Simulation summary

- SmTi2AlN in P4/mmm, #123, at 3 GPa: GGA-PBEsol atomic volume 16.0 Å^3/atom
- NbSn2SSe5 in P3m1: r2SCAN+D3(BJ) atomic volume 24.2 Å^3/atom
- C26H8Br2F14N2O4 in P-1, #2, at 0.5 GPa: LDA atomic volume 10.2 Å^3/atom; vs experiment: C26H8Br2F14N2O4 (P-1) at ambient pressure: volume = 11.57 Å³/atom (100 K, diffraction)
- Ir5Cu in P4/mmm: GGA-PBEsol atomic volume 13.7 Å^3/atom
- Ta11Cr in Cmmm, #65, at 8 GPa: MACE-MPA-0 (machine-learned potential) atomic volume 17.0 Å^3/atom
- C6H4Br2O2S in Pc, #7, -2% biaxial strain in the (001) plane: r2SCAN+D3(BJ) atomic volume 13.1 Å^3/atom
- CaPS3 in R-3, #148, +4.5% uniaxial strain along [1-100]: r2SCAN+D3(BJ) atomic volume 23.9 Å^3/atom
- Hf4TeS in Amm2, #38: GGA-PBEsol atomic volume 20.8 Å^3/atom
- Zr2PdSi2 in Immm, #71: PET-MAD-S 1.6 (machine-learned potential) atomic volume 16.9 Å^3/atom
- BePbN2 in I-42d, #122: MACE-MPA-0 (machine-learned potential) atomic volume 12.0 Å^3/atom
- Cd2InSbO6 in R3, #146: GGA-PBEsol atomic volume 12.6 Å^3/atom
- HgZn2S2Se in R3m, #160: Stillinger-Weber (force field) atomic volume 22.3 Å^3/atom
- Gd2BiO2 in I4/mmm, #139: CHGNet 0.3.0 (machine-learned potential) atomic volume 20.8 Å^3/atom
- TaV2Si6 in C222, #21, at 5 GPa: MACE-MPA-0 (machine-learned potential) atomic volume 13.0 Å^3/atom
- tantalum(IV) chloride in C2/m, #12: r2SCAN+rVV10 atomic volume 24.1 Å^3/atom; vs experiment: volume = 24.57 Å³/atom (diffraction)
- CrInTe4 in P2/m, #10: SevenNet-l3i5 (machine-learned potential) atomic volume 29.6 Å^3/atom
- CrRh5 in P4/mmm: GGA-PBEsol atomic volume 13.1 Å^3/atom
- RbCuC2 in P4_2/mmc, #131: SevenNet-0 (machine-learned potential) atomic volume 25.7 Å^3/atom; vs experiment: volume = 25.13 Å³/atom (diffraction)
- RuCo3GeSi3 in R3: GGA-PBEsol atomic volume 11.5 Å^3/atom
- La4Ni3PtO10 in P-1, #2, -1% biaxial strain in the (001) plane: r²SCAN atomic volume 12.9 Å^3/atom
- Mo2CrRuN4 in P-3m1, #164, P-3m1 order with 9% unlike pairs: r2SCAN+rVV10 atomic volume 9.5 Å^3/atom
- In2Ga3AlAs6 in P1, #1, C2 order with 43% unlike pairs: GGA-PBEsol atomic volume 24.5 Å^3/atom
- Ir5NiGe4 in Pm: GGA-PBEsol atomic volume 15.4 Å^3/atom
- W4Ta3Mo9 in Pm-3m, #221: GGA-PBEsol atomic volume 15.8 Å^3/atom
- In5AlP5As in P3m1, #156: GGA-PBEsol atomic volume 25.0 Å^3/atom
- tetragonal molybdenum monoboride, at 2 GPa: r2SCAN+SOC atomic volume 10.2 Å^3/atom; vs experiment: MoB (I41/amd) at ambient pressure: volume = 10.23 Å³/atom (diffraction)
- In2Ga2P3As in Pm, #6, +0.75% biaxial strain in the (001) plane: GFN1-xTB (tight binding) atomic volume 24.5 Å^3/atom
- L10 FeNi, at 8 GPa: SevenNet-0 (machine-learned potential) atomic volume 10.5 Å^3/atom; vs experiment: FeNi (P4/mmm) at ambient pressure: volume = 11.49 Å³/atom (diffraction)
- WPt7 in Fm-3m, #225: GGA-PBEsol atomic volume 15.1 Å^3/atom
- Ru7Pt in Fmm2, #42, +2% uniaxial strain along [010]: r²SCAN atomic volume 13.9 Å^3/atom
- HfZrSeS5 in Pm: optPBE-vdW atomic volume 22.1 Å^3/atom
- CoPdNi4 in C2/m, #12: EAM (force field) atomic volume 11.7 Å^3/atom